Calculated properties

crystal  symmetry  functional  volume [Å³/atom]  expt.
Bi2InSbS6  Cm  PBE+D3  25.0  -
NbN  Fm-3m  PBE  10.8  volume = 10.50 Å³/atom (diffraction)
tetrataenite (NiFe)  -  PET-OMat-S (machine-learned potential)  11.2  volume = 11.49 Å³/atom (diffraction)
S4 V5  I4/m  PET-OMat-S (machine-learned potential)  14.2  volume = 14.47 Å³/atom (diffraction)